Benchmark for C8H8Br2O2 (P21/c)

### Volume
| source | value | notes |
|---|---|---|
| r2SCAN+rVV10 | 11.38 Å³/atom | calculated |
| experiment | 12.14 Å³/atom | 298 K, diffraction |